First-principles data

| Compound | Space group | Case | Theory | Remark | Result | expt. |
|---|---|---|---|---|---|---|
| orthorhombic GaB2N2As | Fmm2, No. 42 | - | HSE06 hybrid DFT | - | theoretical Eg^dir 1.878 eV; hole conductivity effective mass (directional harmonic mean) 0.970 mₑ | - |
| orthorhombic CsKMgPb | Amm2, No. 38 | - | HSE06 hybrid DFT | doubtful: the gap is so narrow that the bands may be crossed or inverted | theoretical Eg^dir 0.294 eV | - |
| trigonal Sn3Cl4Br2 | P-3m1, No. 164 | - | HSE06 hybrid DFT | - | theoretical Eg^dir 3.104 eV | - |
| 4H-germanium | P63/mmc, No. 194 | [11-20], [1-100] shear strain component = +3% | HSE06 hybrid DFT | - | theoretical Eg^dir 0.390 eV; median of the optical transition energies 3.771 eV | - |
| tetragonal ordered NaCdAs0.5P0.5 | P-4m2, No. 115 | - | rMGGAC | - | theoretical Eg^dir 0.973 eV | - |
| tetragonal K5Co2S4Br | I4mm, No. 107 | - | HSE06 hybrid DFT | - | theoretical Eg^dir 3.730 eV; largest local spin magnetic moment μ_spin 2.470 Bohr magnetons | - |
| monoclinic Ba2LaNbO6 | C2/m, No. 12 | [010] axis strained uniaxially by +3% | rSCAN | - | theoretical Eg^dir 3.684 eV | - |
| monoclinic C13H10N4S5 | C2, No. 5 | - | MS1 | - | theoretical Eg^dir 0.713 eV | - |
| tetragonal zircon BiVO4 | I41/amd | - | DFT (PBEsol) | - | theoretical Eg^dir 2.503 eV | - |
| monoclinic YAgSSe | P21, No. 4 | 4 GPa | LAK | - | theoretical Eg^dir 1.580 eV | - |
| trigonal ordered LiTaSe0.5Te1.5 | P3m1, No. 156 | 1 GPa | HSE06 hybrid DFT | - | theoretical Eg^dir 1.122 eV; hole conductivity effective mass (directional harmonic mean) 0.659 mₑ | - |
| cubic germania | Pa-3, No. 205 | - | vdW-DF3-opt1 | - | theoretical Eg^dir 1.258 eV | GeO2 (rutile, P42/mnm): band gap 4.68 eV |
| BeMg3S4 | P-43m | - | HSEsol | - | theoretical Eg^dir 4.550 eV; hole conductivity effective mass (directional harmonic mean) 0.699 mₑ | - |
| rhombohedral Ba2BiTaO6 | - | [11-20] axis strained uniaxially by -0.8% | DFT-LDA | doubtful: the cells may differ in a second way, such as a distortion that only some of them made, so their differences needn't come from the stated change | theoretical Eg^dir 2.389 eV | Ba2BiTaO6 (R-3): band gap 3.2 eV (film, 40 nm, optical absorption) |
| tetragonal CdHfN2 | I41/amd, No. 141 | - | DD-RSH-CAM | - | theoretical Eg^dir 2.638 eV | - |
| cubic ordered Sn0.5Ge2.5N4 | F-43m, No. 216 | cell parameters taken from SnSi5N8 | DD-PBE0 | - | theoretical Eg^dir 4.430 eV | - |
| trigonal Ba3Pb2Nb4O15 | P3m1, No. 156 | - | HSE06 hybrid DFT | - | theoretical Eg^dir 4.256 eV | - |
| rhombohedral CdScPS | R3m, No. 160 | cell parameters taken from CdInPS | B3LYP | - | theoretical Eg^dir 3.448 eV | - |
| orthorhombic barium dititanate | Pnma, No. 62 | - | HSE06 hybrid DFT | - | theoretical Eg^dir 4.697 eV | - |
| wolframite-type indium niobate | - | [100] axis strained uniaxially by +0.8% | r2SCAN meta-GGA | - | theoretical Eg^dir 3.866 eV | - |
| molybdenum(VI) oxide-II | P21/m, No. 11 | [100], [010] shear strain component = +1.5% | rev-vdW-DF2 | - | theoretical Eg^dir 2.635 eV | MoO3 (orthorhombic alpha-MoO3, Pnma): smallest direct gap 3.2 eV (nanostructure, diffuse reflectance spectroscopy) |
| CuAlTe2 | I-42d | -2.25% uniaxial strain along [001], other dimensions held | DFT (PBEsol) | - | theoretical Eg^dir 1.241 eV | unstrained CuAlTe2 (chalcopyrite, I-42d): band gap 2.06 eV (300 K) |
| rhombohedral Lu2CCl2 | R-3m, No. 166 | - | B1WC | - | theoretical Eg^dir 1.989 eV | - |
| monoclinic ordered In0.75Ga0.25S | Cm, No. 8 | (100) biaxial strain, ε = +2% | r²SCAN+D3(BJ) | - | theoretical Eg^dir 0.879 eV | - |
| BaLiBi | P63/mmc | +3.6% shear strain between [0001] and [1-100] | HSE06 hybrid DFT | - | theoretical Eg^dir 1.125 eV; hole conductivity effective mass (directional harmonic mean) 0.180 mₑ; total energy per atom referenced to zero strain 2.714 meV atom⁻¹; τ 0.886 GPa | - |
| C10H6Cl2N2S2 | P-1 | at 1 GPa | DD-RSH-CAM | - | theoretical Eg^dir 4.624 eV | - |
| rhombohedral ordered Mg0.4Hg0.6S0.2Se0.8 | R3m, No. 160 | - | r2SCAN meta-GGA | - | theoretical Eg^dir 0.278 eV | - |
| monoclinic Zn2LaAuTe4 | P2/m, No. 10 | - | HSE06 hybrid DFT | doubtful | theoretical Eg^dir 0.348 eV | - |
| monoclinic P2AsSe2 | C2/m, No. 12 | - | HSE06+D3(BJ) | - | theoretical Eg^dir 0.795 eV | - |
| tetragonal magnesium boron nitride | P4/mmm, No. 123 | - | evGW0@r²SCAN | - | theoretical Eg^dir 2.204 eV | - |
| tetragonal AgPbSeF | P4/nmm, No. 129 | (001) biaxial strain, ε = +2% | DFT (PBEsol) | - | theoretical Eg^dir 1.485 eV | - |
| rhombohedral Cd3Y2O6 | R3m, No. 160 | - | DFT-LDA | - | theoretical Eg^dir 0.952 eV | - |